Computed values

r2SCAN meta-GGA gives LiNb₂O₅ (Cmmm) a distance from Li to its farthest first-shell neighbor of 2.813 Å.
PBE+D3 predicts that indium nitride (InN) (remark: without LO-TO splitting) has a top zone-centre optical mode of 552 1/cm. When InN (F-43m) is measured, the highest zone-centre phonon is 457 cm⁻¹ (film, Raman scattering).
SCAN predicts that BaSrHfSnO₆ (F4̄3m) has a mean atomic volume of 13.8 A^3/atom.
r2SCAN meta-GGA gives Pb₃SnRu₂O₉ (P4/mmm) a density of states within about 0.4 eV of the Fermi energy of 0.198 states/eV per atom, a spin polarization near E_F of -61.12 % and a largest on-site spin moment of 1.093 μ_B.
vdW-DF-C09 gives Pb₂MnCdO₄ (P4/mmm) (remark: doubtful: it includes the strain energy of another functional's geometry) a formation energy of -1.23 eV per atom.
HSE06@PBE predicts that a 2D sheet of Al₂SeS (remark: doubtful) has an IP of 6.60 eV.
DFT (PBE) predicts that Si₂GeO₆ (C2) (+1.5% isotropic strain within the (001) plane) has a distance from Si to its farthest first-shell neighbor of 1.637 Å and a (001) out-of-plane strain of -0.581 %.
PBE+D3(BJ) predicts that niobium disulfide (NbS₂) (P6₃/mmc) has a mean atomic volume of 18.2 A^3/atom.
DFT (PBEsol) predicts that InScN₂ (R3m) has a mean atomic volume of 14.8 A^3/atom.
DFT (PBEsol) predicts that LaFeIn₂ (Cmmm) has a mean atomic volume of 23.8 A^3/atom.
PET-MAD-S 1.6 (machine-learned potential) gives Hf₃Ge₂ (P4/mbm) (uniaxial strain ∥ [110]: +3.6%) a ΔE vs. the undeformed cell of 9.621 meV/atom and a tension-positive uniaxial stress of 4.685 GPa.
LAK gives VWSi₄ (C2/m) (uniaxial strain ∥ [010]: +3%) a calculated band gap E_g of 0.00 eV.
rSCAN predicts that rocksalt lanthanum monosulfide (4.5 GPa) has a density of states within about 0.2 eV of the Fermi energy of 0.442 states/eV per atom and a mean Fermi velocity ⟨v_F⟩ of 8.928 10⁵ m/s.
GW (G0W0 from LDA) gives rutile magnesium fluoride (rutile-type starting structure) a calculated minimum direct band gap of 12.14 eV. Measurements on it find a band gap of 12.4 eV (reflectance).
DFT (PBEsol) gives Zn2SnHfO6 (R3) a CBM effective mass of 0.29 m₀.
DFT (PBEsol) gives W₂Mn₃Si (P6₃/mmc) (uniaxial strain ∥ [0001]: -2.4%) a density of states within about 0.4 eV of the Fermi energy of 1.075 states/eV per atom, a spin polarization near E_F of 25.65 %, a largest on-site spin moment of 1.186 μ_B, a ΔE vs. the undeformed cell of 9.798 meV/atom and a tension-positive uniaxial stress of -10.74 GPa.
DFT (PBE) predicts that YAuS₃ (C2/c) has a mean atomic volume of 23.6 A^3/atom.
EAM (force field) predicts that Fe₆Co₆PtNi (P4mm) (-0.5% isotropic strain within the (100) plane) has a ΔE vs. the undeformed cell of 0.225 meV/atom and an avg. in-plane stress (+ = tension) of -0.626 GPa.
HSE06@PBE gives diaspore (HAlO2) (Pnma) a calculated minimum direct band gap of 7.876 eV.
DFT (PBE) predicts that W₃Re (R3̄m) (fixed W₃Mn cell) has a density of states within about 0.2 eV of the Fermi energy of 0.684 states/eV per atom and a mean Fermi velocity ⟨v_F⟩ of 6.762 10⁵ m/s.
DFT (PBE) gives WTeO₆ (Fm3̄m) a formation energy of -1.21 eV per atom.
optB88-vdW gives InScMn₂O₆ (P3̄m1) (ferromagnetically ordered) a calculated band gap E_g of 0.00 eV.
PET-OMAD-S+D3(BJ) (machine-learned potential) gives β-cristobalite silica (Fd3̄m) (uniaxial strain ∥ [111]: -2.4%) a ΔE vs. the undeformed cell of 6.065 meV/atom and a tension-positive uniaxial stress of -4.742 GPa.
DFT-LDA predicts that Si2GeSn (P-4m2) (+2.4% biaxial strain in the (001) plane, other dimensions held) has a calculated band gap E_g of 0.00 eV.
DFT-LDA predicts that W₂NbCN₂ (P3m1) (remark: doubtful: it includes the strain energy of another functional's geometry) has a formation energy of -0.73 eV per atom.
PBE+U gives LiFeMo₂O₈ (P1̄) a formation energy of -2.06 eV per atom.
DFT (PBEsol) gives CaAl₂TiO₆ (P4/mmm) a mean atomic volume of 9.5 A^3/atom.
r2SCAN meta-GGA gives Pb₂HfTiO₆ (Fm3̄m) (ε_biax = +2% in the (001) plane, all other strains zero) (remark: doubtful) a CBM effective mass of 0.94 m₀.
GFN1-xTB (tight binding) gives GeSi₃C₆ (Cm) (-2% isotropic strain within the (001) plane) (remark: doubtful: it relaxed to a cell whose proportions differ from the given one's by over 8%) a density of states within about 0.2 eV of the Fermi energy of 0.343 states/eV per atom, a ΔE vs. the undeformed cell of 6.703 meV/atom and an avg. in-plane stress (+ = tension) of -5.657 GPa.
vdW-DF-cx gives PbZnS₂ (Cm) a formation energy of -0.66 eV per atom.
DFT-LDA predicts that ZrCoSi₄ (Amm2) (remark: doubtful: it includes the strain energy of another functional's geometry) has a formation energy of -0.41 eV per atom.
r2SCAN meta-GGA predicts that In8P3As5 (Pm) has a formation energy of -0.38 eV per atom.